Calculated properties

Task: estimate the HSE06+D3 result for rhombohedral BiSb₃As₆ (#160).
Answer: theoretical energy band gap 0.00 eV

Experiment gives Ga0.25Al0.75As (alloy, F-43m) a band gap of 2.0 eV (300 K, indirect, Schottky barrier photoresponse).
Q: What does r2SCAN+rVV10 give for hexagonal ordered Ga₀.₂₅Al₀.₇₅As (#186)?
A: The theoretical energy band gap is 1.71 eV.

Measurements on GeS (Pnma) find a band gap of 1.6 eV.
Q: What does HSE06 give for rhombohedral GeS (#166)?
A: The theoretical energy band gap is 0.48 eV.

Q: What does r2SCAN+rVV10 give for tetragonal ZnGeSe₃ (#122)?
A: The theoretical energy band gap is 1.26 eV.

Task: estimate the rev-vdW-DF2 result for triclinic BNSO₅F₂ (#1).
Answer: theoretical energy band gap 1.66 eV

Task: estimate the r2SCAN+U result for phenakite-type LiZnVO₄.
Answer: theoretical energy band gap 3.80 eV

Measurements on BeTe (F-43m) find a band gap of 2.8 eV.
Task: estimate the HSE06 result for tetragonal BeTe (#136).
Answer: theoretical energy band gap 2.68 eV

Task: estimate the HSE06 result for tetragonal TlBa₂Cd₂V₃O₁₂ (#142).
Answer: theoretical energy band gap 3.81 eV

Q: What does HSE06 give for Sr4La4Al6WSiO24 (Cmmm)?
A: The theoretical energy band gap is 3.74 eV.

In the lab, Bi2MgO6 (P42/mnm) shows an optical gap of 1.8 eV (diffuse reflectance).
Q: What does GW (G0W0@HSE06) give for tetragonal Bi₂MgO₆ (#136) (start: HSE06)?
A: The theoretical energy band gap is 1.59 eV.

Q: What does HSE06 give for hexagonal ordered Ge₀.₆₂₅Si₀.₃₇₅ (#186)?
A: The theoretical energy band gap is 0.71 eV.

Task: estimate the r2SCANh result for cubic In₂Ti₂O₇ (#227).
Answer: theoretical energy band gap 1.91 eV

Task: estimate the HSE06 result for cubic SiN₂ (#205).
Answer: theoretical energy band gap 6.73 eV

Q: What does r2SCANh give for hexagonal TiW₃O₈ (#186)?
A: The theoretical energy band gap is 1.55 eV.

Task: estimate the HSE06 result for cubic K₆Mg₃As₄S₁₄ (#199).
Answer: theoretical energy band gap 2.99 eV

Experimentally, Se0.5Te0.5 (alloy, P3121) has an optical gap of 0.75 eV (approximate, nominal composition, optical absorption).
Q: What does evGW0 give for trigonal TeSe (#154)?
A: The theoretical energy band gap is 1.22 eV.

In the lab, Mg3N2 (Ia-3) shows a band gap of 2.8 eV (anti-bixbyite).
Task: estimate the HSE06 result for anti-bixbyite Mg₃N₂.
Answer: theoretical energy band gap 2.78 eV

Experiment gives Fe2GeS4 (Pnma) a band gap of 1.36 eV (direct).
Task: estimate the HSE06 result for tetragonal Fe₂GeS₄ (#111).
Answer: theoretical energy band gap 1.83 eV

As measured, SiO2 (amorphous) has a band gap of 9.1 eV.
Task: estimate the HSE06 result for low cristobalite (SiO₂).
Answer: theoretical energy band gap 7.51 eV

As measured, SbAs (R3m) has a band gap of 0 eV (metallic, no gap).
Q: What does HSE06 give for orthorhombic SbAs (#62)?
A: The theoretical energy band gap is 0.11 eV.

Task: estimate the r2SCAN+rVV10 result for orthorhombic ordered In₀.₂₅Ga₀.₇₅S (#64).
Answer: theoretical energy band gap 1.78 eV

Task: estimate the HSE06 result for triclinic Cs₆Rb₂HfSnO₈ (#1).
Answer: theoretical energy band gap 4.04 eV

Task: estimate the r2SCAN result for rhombohedral V₂Al₂C (#166).
Answer: theoretical energy band gap 0.00 eV

Q: What does r2SCAN+rVV10 give for orthorhombic Li₃W₂O₇ (#36)?
A: The theoretical energy band gap is 0.00 eV.

When SnSe (orthorhombic GeS type, Pnma) is measured, the band gap is 0.9 eV.
Q: What does HSE06 with spin-orbit coupling give for rock-salt SnSe (#225)?
A: The theoretical energy band gap is 0.20 eV.

Task: estimate the r2SCAN result for hexagonal LaSbSiO₆ (#182).
Answer: theoretical energy band gap 4.64 eV

Q: What does PBE0 give for orthorhombic Si₂(CN₂)N₂ (#41)?
A: The theoretical energy band gap is 6.53 eV.

Q: What does HSE06 give for rhombohedral WAs₂Te₂ (#160)?
A: The theoretical energy band gap is 1.04 eV.

Task: estimate the r2SCAN result for orthorhombic Pd₅Cu₂In₂ (#63).
Answer: theoretical energy band gap 0.00 eV

Task: estimate the DD-r2SCANH result for Si2P2S (Cmc21).
Answer: theoretical energy band gap 2.46 eV

Q: What does HSE06 give for cubic LaAs₃O₆ (#212)?
A: The theoretical energy band gap is 4.61 eV.

Task: estimate the r2SCAN result for trigonal ordered Ta₁.₅Nb₀.₅V₃Ge (#156).
Answer: theoretical energy band gap 0.00 eV